Simulation summary

PET-OMat-S (machine-learned potential) predicts that tetragonal Co1 Ge6 Ni2 in I4/mmm, No. 139 (remark: without LO-TO splitting) has a highest zone-center phonon frequency of 243 cm⁻¹. r2SCAN gives MnB4 in Immm (spins ferromagnetic) a calculated band gap of 0.00 eV. r2SCAN+rVV10 predicts that trigonal H2 Ni1 O2 in P-3m1, No. 164 (started as P-3m1) has a net magnetic moment of 0.40 μB per atom. PBEsol gives monoclinic Al1 Ga3 In1 Sb5 in Pm, No. 6 (+1% uniaxial strain along [001]) a volume of 30.1 Å³ per atom. HSE06+D3(BJ) gives rhombohedral Al1 N4 Sc3 in R-3m, No. 166 a calculated smallest direct gap of 2.665 eV. PBEsol predicts that orthorhombic I3 In1 Tl2 in Cmmm, No. 65 (at 1.5 GPa) has a hole mass (harmonic mean over directions) of 0.273 m_e. HSE06 predicts that BaMgFeH6 in F-43m has a calculated band gap of 3.18 eV. PBEsol gives TeO3 in R-3c a calculated band gap of 1.36 eV. In the lab, it shows a band gap of 3.25 eV (VF3-type rhombohedral (phase I, beta-TeO3), powder).